Simulation summary

Compound  Symmetry  System  measured  Method  Remark  Result
ScCd2Zn  No. 225  -  -  PET-MAD-S 1.6 (machine-learned potential)  -  polycrystalline longitudinal sound velocity 3.757 km s⁻¹; isotropic aggregate VS 1.692 km s⁻¹; elastic Debye temperature θD 213.0 K
C6H6INO  No. 4  -  -  GAM  -  reciprocal of the direction-averaged inverse hole effective mass 1.829 m_0
Ni5Al3  No. 65  -  -  DFT-r2SCAN  -  ΔEf -0.58 eV atom⁻¹
NiO  Fm-3m  +1.6% biaxial strain in the (001) plane  -  SevenNet-0 (machine-learned potential)  not the ground state  ΔE vs. the undeformed cell 4.044 meV per atom; mean in-plane stress σ∥ (positive = tensile) 4.304 GPa
In3Al3P2As4  P3m1  -0.75% biaxial strain in the (0001) plane  -  DFT-r2SCAN  -  reciprocal of the direction-averaged inverse hole effective mass 0.218 m_0; ΔE vs. the undeformed cell 1.331 meV per atom; mean in-plane stress σ∥ (positive = tensile) -1.145 GPa
orthorhombic MnCoGe  -  -  ordered moment = 3.54 μB (for Mn, 1.2 K, neutron powder diffraction)  N12  -  mean density of states in a window of roughly ±0.4 eV centred on EF 0.658 states/eV per atom; near-EF spin polarization -30.98 %; largest single-site spin moment (m_max) 3.081 μ_B
Ag4ZrTe4  I-42m  -  -  PET-OMat-S (machine-learned potential)  -  single-crystal elastic constant C44 14.53 GPa; ν_VRH 0.316; polycrystalline longitudinal sound velocity 2.914 km s⁻¹; isotropic aggregate VS 1.510 km s⁻¹; elastic Debye temperature θD 160.2 K
HfZr3Mo2Si4  No. 38  -  -  PET-OMat-S (machine-learned potential)  -  volume 17.1 Å3/atom
C3H20N4O10  Fmm2  at 4 GPa  -  PBEsol+D3  doubtful  reciprocal of the direction-averaged inverse hole effective mass 5.091 m_0
anatase-type SnO2  I41/amd  -  SnO2 (tetragonal, P42/mnm): band gap = 3.6 eV  r²SCAN+rVV10  -  theoretical minimum direct energy gap 2.793 eV
LaFeNb2O7Cl  No. 123  -  -  DFT-HSE06  -  largest single-site spin moment (m_max) 3.665 μ_B
ordered CoGa0.8Al0.2  No. 123  ε_[110] = +1.5%, uniaxial  -  DFT-HSE06  -  volume 11.5 Å3/atom